Calculated properties

| formula | space group | case | functional | remark | result | measured |
|---|---|---|---|---|---|---|
| MoReS4 | - | 2D form | PBE | - | min. optical phonon freq. at Γ (imag. as negative) 109.3 cm⁻¹ | - |
| rhombohedral Sc7InN8 | R-3m, rhombohedral | - | PET-OMat-S (machine-learned potential) | - | min. optical phonon freq. at Γ (imag. as negative) 72.59 cm⁻¹ | - |
| monoclinic TaNb3P4 | C2, monoclinic | - | PBEsol | - | min. optical phonon freq. at Γ (imag. as negative) 142.1 cm⁻¹ | - |
| orthorhombic RbOH | Cmcm, orthorhombic | +2% (001) biaxial strain, out-of-plane dimension fixed | PET-OMat-S+D3(BJ) (machine-learned potential) | - | min. optical phonon freq. at Γ (imag. as negative) -187.3 cm⁻¹ | - |
| rhombohedral Pb6SnS7 | R-3, rhombohedral | - | PBE | - | min. optical phonon freq. at Γ (imag. as negative) 49.46 cm⁻¹ | - |
| K4ZnP2 | R-3m | - | PBEsol | - | min. optical phonon freq. at Γ (imag. as negative) 52.43 cm⁻¹ | - |
| tetragonal CaFCl | P4/nmm, tetragonal | +1.5% (001) biaxial strain, out-of-plane dimension fixed | LDA | - | min. optical phonon freq. at Γ (imag. as negative) 140.8 cm⁻¹; orientationally averaged electronic relative permittivity ε_r,∞ 3.214; zero-frequency electronic refractive index (directional average) 1.793; linear birefringence (e-ray index minus o-ray index) -0.033 | unstrained CaFCl (P4/nmm): refractive index = 1.668 (at 589 nm, in the basal plane) |
| rhombohedral Cd2SeTe | R3m, rhombohedral | - | r2SCAN | - | min. optical phonon freq. at Γ (imag. as negative) 30.84 cm⁻¹ | - |
| orthorhombic Ga2AlB2N5 | Imm2, orthorhombic | -3.6% (001) biaxial strain, out-of-plane dimension fixed | rVV10 | - | min. optical phonon freq. at Γ (imag. as negative) 142.8 cm⁻¹ | - |
| rhombohedral C | R-3, rhombohedral | - | PET-MAD-S 1.6 (machine-learned potential) | - | min. optical phonon freq. at Γ (imag. as negative) 760.0 cm⁻¹ | - |
| monoclinic Fe3Co4Ni5 | P2/m, monoclinic | - | MACE-MPA-0 (machine-learned potential) | - | min. optical phonon freq. at Γ (imag. as negative) 102.9 cm⁻¹ | - |
| monoclinic ScTaO4 | P21/c, monoclinic | - | SevenNet-0 (machine-learned potential) | - | min. optical phonon freq. at Γ (imag. as negative) 70.14 cm⁻¹ | - |
| rhombohedral ThB2C | R-3m, rhombohedral | - | MACE-MPA-0 (machine-learned potential) | - | min. optical phonon freq. at Γ (imag. as negative) 81.39 cm⁻¹ | - |
| cubic CaSO4 | F-43m, cubic | +1% uniaxial deformation along [001] | PBEsol | doubtful: differences from other cells or methods may come from unequal k-meshes, smearings or other settings | min. optical phonon freq. at Γ (imag. as negative) -33.74 cm⁻¹ | - |
| tetragonal InGa2AlP4 | P-4m2, tetragonal | +4.5% [001] uniaxial strain, lateral dimensions fixed | PBEsol | - | min. optical phonon freq. at Γ (imag. as negative) 69.44 cm⁻¹ | - |
| rhombohedral MgZnGe2O6 | R3, rhombohedral | - | SevenNet-l3i5 (machine-learned potential) | - | min. optical phonon freq. at Γ (imag. as negative) 122.7 cm⁻¹ | - |